At the r2SCAN meta-GGA level, Hg2Zn3S2Se3 in R3m shows a volume of 23.9 Å³ per atom. According to DFT-LDA, InGaN2 in Pmc21 has a volume of 13.0 Å³ per atom. According to DFT-LDA, Sn3S4Se2 in C2/m, no. 12 (uniaxial strain ε = -4.5% along [010]) has a volume of 22.3 Å³ per atom. According to HSE06 hybrid DFT, AgCu2Al2 in P3m1, no. 156 has a volume of 15.3 Å³ per atom. At the DFT (PBEsol) level, Pb2Ge3C in Cm, no. 8 (at 4 GPa) shows a volume of 22.4 Å³ per atom. At the DFT (PBEsol) level, Ga2Al3P2Sb3 in R3m shows a volume of 25.2 Å³ per atom. According to r2SCAN+rVV10, SnZn3Se3Te in P3m1 has a volume of 26.4 Å³ per atom. According to DFT (PBEsol), ordered CdAs0.5P1.5 in C2, no. 5 has a volume of 22.4 Å³ per atom. According to r2SCAN meta-GGA, ordered MgCuAs0.75P0.25 in I4mm, no. 107 has a volume of 16.0 Å³ per atom. At the r2SCAN meta-GGA level, ordered CdGe0.5Si0.5Sb2 in I-4, no. 82 (at 3 GPa) shows a volume of 29.3 Å³ per atom. According to r2SCAN meta-GGA, Ta2CuPdAl2 in C2/m, no. 12 has a volume of 14.9 Å³ per atom. At the AM05 level, Mo3Ir in Pm-3n, no. 223 (at 2.5 GPa) shows a volume of 14.9 Å³ per atom. At the MACE-MPA-0+D3(BJ) (machine-learned potential) level, BaAgBiSeS2 in Pm shows a volume of 26.8 Å³ per atom. At the r2SCAN meta-GGA level, CaLa2VO6 in R-3, no. 148 shows a volume of 13.3 Å³ per atom. At the r2SCAN meta-GGA level, Nb3AlC in Pm-3m, no. 221 shows a volume of 15.8 Å³ per atom. At the optB88-vdW level, HfSn2S6 in R-3, no. 148 (at 0.5 GPa) shows a volume of 23.0 Å³ per atom. At the DFT (PBEsol) level, Pb2HfSnO6 in R3 shows a volume of 16.6 Å³ per atom. At the r2SCAN+rVV10 level, GeBiSe3 in R-3, no. 148 shows a volume of 27.8 Å³ per atom. At the r2SCAN+SOC level, SrRhSi3 in I4mm shows a volume of 18.1 Å³ per atom. According to DFT (PBEsol), pyrochlore lutetium dititanate (at 3 GPa) has a volume of 11.1 Å³ per atom. According to r2SCAN meta-GGA, FrInO2 in I-42d (+2% uniaxial strain along [100]) has a volume of 22.0 Å³ per atom. At the r2SCAN meta-GGA level, lanthanum scandium oxide in P-6m2, no. 187 shows a volume of 18.6 Å³ per atom. Experiment gives LaScO3 (Pnma) a volume of 13.31 Å³/atom (diffraction). At the optB86b-vdW level, ScAgGa2 in P4/mmm, no. 123 shows a volume of 17.4 Å³ per atom. At the BLYP level, SrAu4Ag in F-43m, no. 216 shows a volume of 22.8 Å³ per atom. At the mBEEF level, LuHfGe4 in Pm shows a volume of 18.3 Å³ per atom. According to r2SCAN meta-GGA, SnPb3C2Ge2 in Pmm2, no. 25 has a volume of 24.2 Å³ per atom. According to r2SCAN meta-GGA, CaZrGeO5 in C2/c, no. 15 (-1.6% (001) biaxial strain) has a volume of 13.1 Å³ per atom. At the MACE-MPA-0 (machine-learned potential) level, PtRh in P-6m2, no. 187 shows a volume of 15.0 Å³ per atom. At the HSE06 hybrid DFT level, Ta2NbV3Mn6 in Cmmm, no. 65 shows a volume of 12.8 Å³ per atom. At the DFT (PBEsol) level, Sc3Co2Zn in P4/mmm, no. 123 shows a volume of 15.7 Å³ per atom. According to HSE06 hybrid DFT, ordered Al0.5In0.5P0.25As0.25Sb0.5 in Fmm2, no. 42 (uniaxial strain ε = +1% along [100]) has a volume of 28.0 Å³ per atom. At the HSE06 hybrid DFT level, LiHg2BSe4 in I-4 (+1.5% biaxial strain in the (001) plane) shows a volume of 23.2 Å³ per atom.